DFT results

[SOGGA11] Cu3PSe4 (copper selenophosphate) in Pmn21, No. 31 (remark: doubtful): computed largest gap near EF = 0.245 eV [lab value: band gap = 1.35 eV (optical band gap)]
[DFT (PBEsol)] K2PbZrSe4 in P2/m, neutral Se interstitial, 32-atom cell: computed largest gap near EF = 0.626 eV, computed energy separation between the highest filled and lowest empty states = 0.626 eV
[HSE06 hybrid DFT] K3V5O14 in P31m, Ti substituting for V (4-fold site), 1 in 10: computed largest gap near EF = 2.174 eV, net spin magnetization integrated over the cell = 1 μB, largest local spin magnetic moment μ_spin = 0.303 μB
[HSE06 hybrid DFT] LiAlMo2O8 (lithium aluminum molybdate) in P-1, No. 2, W-on-Mo substitution (site 1 of 2), 1 in 8: computed largest gap near EF = 5.362 eV, computed energy separation between the highest filled and lowest empty states = 5.362 eV
[HSE06 hybrid DFT] Ga2AlAsSb2 in Pm, No. 6: computed largest gap near EF = 0.706 eV, computed energy separation between the highest filled and lowest empty states = 0.706 eV
[MS-B86bl] Ca2BiTaO6 in R-3: computed largest gap near EF = 2.514 eV, computed energy separation between the highest filled and lowest empty states = 2.514 eV
[DFT-LDA] RbLuO2 (rubidium lutetium oxide) in P63/mmc, No. 194: computed largest gap near EF = 3.273 eV, computed energy separation between the highest filled and lowest empty states = 3.273 eV
[DFT-LDA] monoclinic indium tantalate, Ca-on-In substitution, 1 in 4: computed largest gap near EF = 3.631 eV, computed energy separation between the highest filled and lowest empty states = 0.000 eV
[HSE06 hybrid DFT] 4H-silicon carbide, Ge-on-Si substitution (site 2 of 2), 1 in 16: computed largest gap near EF = 3.126 eV, computed energy separation between the highest filled and lowest empty states = 3.126 eV [lab value: undoped SiC (4H, P63mc): band gap = 3.26 eV (below 5 K)]
[r²SCANh] Rb2SnSb2 (rubidium tin antimonide) in C2/c, No. 15, S-on-Sb substitution, 1 in 12: computed largest gap near EF = 0.851 eV, computed energy separation between the highest filled and lowest empty states = 0.851 eV, net spin magnetization integrated over the cell = 1 μB, largest local spin magnetic moment μ_spin = 0.161 μB
[DFT-LDA] Ga4Al3P7 (gallium aluminum phosphide) in Imm2, No. 44, Sn-on-Ga substitution (site 1 of 2), 1 in 8: computed largest gap near EF = 1.221 eV, computed energy separation between the highest filled and lowest empty states = 0.000 eV
[HSE06 hybrid DFT] Cs2CaI4 (cesium calcium iodide) in I4/mmm, No. 139, Se-on-I substitution (2-fold site), 1 in 20 (remark: doubtful: the cells may be in different spin or electronic states, so their differences needn't come from the stated change): computed largest gap near EF = 2.508 eV, computed energy separation between the highest filled and lowest empty states = 1.544 eV
[HSE06 hybrid DFT] InGa5Sb6 (indium gallium antimonide) in P2, No. 3, Sn-on-Ga substitution (site 2 of 3), 1 in 10: computed largest gap near EF = 0.248 eV, computed energy separation between the highest filled and lowest empty states = 0.000 eV
[HSE06 hybrid DFT] chalcopyrite silver gallium telluride, Re-on-Ga substitution, 1 in 8: computed largest gap near EF = 0.957 eV, computed energy separation between the highest filled and lowest empty states = 0.957 eV [lab value: undoped AgGaTe2 (I-42d): band gap = 1.32 eV]
[HSE06 hybrid DFT] K2AgBi in Cmcm: computed largest gap near EF = 1.339 eV, computed energy separation between the highest filled and lowest empty states = 1.339 eV
[r²SCAN+D3(BJ)] SbAt3 in R-3, No. 148, Ge-on-Sb substitution, 12.5% Ge: computed largest gap near EF = 1.753 eV, computed energy separation between the highest filled and lowest empty states = 0.000 eV
[r²SCAN+D3(BJ)-ATM] Mg3MoN4 in C2/m: computed largest gap near EF = 2.034 eV, computed energy separation between the highest filled and lowest empty states = 2.034 eV
[r²SCAN+D3(BJ)-ATM] beta-cristobalite silicon dioxide in I-42d, No. 122, Re-on-Si substitution, 1 in 16: computed largest gap near EF = 3.221 eV, computed energy separation between the highest filled and lowest empty states = 1.423 eV [lab value: undoped SiO2 (amorphous, fused silica): band gap = 8.9 eV]
[HSE06+D3(BJ)] SnPt4S7Se3 in P3m1, Bi substituting for Pt (site 3 of 4), 1 in 12: computed largest gap near EF = 0.327 eV, computed energy separation between the highest filled and lowest empty states = 0.000 eV
[HSE06 hybrid DFT] Cu2CdSiS3Te in Cm, No. 8, As-on-S substitution (site 1 of 2), 1 in 12: computed largest gap near EF = 1.080 eV, computed energy separation between the highest filled and lowest empty states = 0.000 eV
[HSE06 hybrid DFT] Cd3ZnSe2Te2 in Pmm2, No. 25: computed largest gap near EF = 1.344 eV, computed energy separation between the highest filled and lowest empty states = 1.344 eV
[vdW-DF3-opt1] wurtzite-kesterite copper zinc silicon sulfide, In-on-Si substitution, 1 in 4: computed largest gap near EF = 1.358 eV, computed energy separation between the highest filled and lowest empty states = 0.000 eV [lab value: undoped Cu2ZnSiS4 (wurtz-stannite, Pmn21): band gap = 2.97 eV (300 K, indirect)]
[HSE06 hybrid DFT] trirutile magnesium tantalate, Sc-on-Ta substitution, 1 in 8 (remark: doubtful: the moment doesn't fit the electron count, so bands are partly filled on this k-mesh): computed largest gap near EF = 3.831 eV, computed energy separation between the highest filled and lowest empty states = 0.000 eV, net spin magnetization integrated over the cell = 1.749 μB, largest local spin magnetic moment μ_spin = 0.441 μB [lab value: undoped MgTa2O6 (P42/mnm): band gap = 4.28 eV (absorption edge in optical transmission)]
[HSE06 hybrid DFT] LiCd2AlSe4 (lithium cadmium aluminum selenide) in I-4, No. 82, Ni-on-Al substitution, 1 in 5 (remark: doubtful): computed largest gap near EF = 1.436 eV